Calculated properties

[GGA-PBEsol] strontium peroxide (space group Pnma, orthorhombic), external pressure of 10 GPa (remark: doubtful): orientationally averaged effective hole mass (harmonic average) = 1.799 m₀
[HSE06+D3] alpha-CF4 (space group C2/c): calculated band-gap energy = 11.84 eV
[Stillinger-Weber (force field)] Cd₂Hg₃ZnS₆ (space group Cm, monoclinic): polycrystalline shear modulus in the Voigt-Reuss-Hill approximation = 28.55 GPa, Young's modulus (Voigt–Reuss–Hill average) = 74.86 GPa, VRH Poisson's ratio = 0.311, longitudinal acoustic velocity (polycrystalline average) = 4.089 km/s, transverse sound velocity vt of the polycrystalline aggregate = 2.141 km/s, ΘD (elastic) = 246.9 K
[GGA-PBEsol] YPt₇ (space group Fm-3m, cubic), fixed ScPt₇ cell: calculated band-gap energy = 0.00 eV
[r2SCAN+D3(BJ)] C20H16Br4FeS8Se8 (space group P-1), -1.6% biaxial strain in the (010) plane: lattice parameter a = 6.551 Å, lattice constant b = 8.261 Å, unit-cell edge length c = 32.69 Å, ρ = 2.862 g/cm³, mean nearest-neighbor separation = 1.459 Å, shortest Fe–neighbor distance in the first coordination shell = 2.342 Å
[r²SCAN] Ti2IrCo (space group R-3m): density of states within about 0.4 eV of the Fermi energy = 0.518 states/eV per atom, max. atomic spin moment ms = 1.639 μ_B
[GGA-PBEsol] TiNb₂Ga₃ (space group Cmmm, orthorhombic): V/N = 15.7 Å³/atom
[DD-PBE0] 1T-PtS2 (space group P-3m1), +3.38% shear strain between [1-100] and [0001]: calculated band-gap energy = 0.94 eV; vs expt.: unstrained PtS2 (P-3m1): band gap = 0.7 eV (powder, quoted from Hulliger)
[AK13] Cu₂CoCrO₄ (space group P-3m1, trigonal), up-up-down spin configuration: max. atomic spin moment ms = 2.946 μ_B
[SevenNet-0 (machine-learned potential)] TiPdGe (space group P-6m2, hexagonal) (remark: without LO-TO splitting): highest Γ-point phonon frequency = 193 1/cm
[r²SCAN] PbMn2Cl6 (space group P-31m): formation energy = -1.53 eV/atom
[r²SCAN] Zr₅Ru₄Co (space group P4/mmm, tetragonal), external pressure of 12 GPa: ΔV/V0 = -5.586 %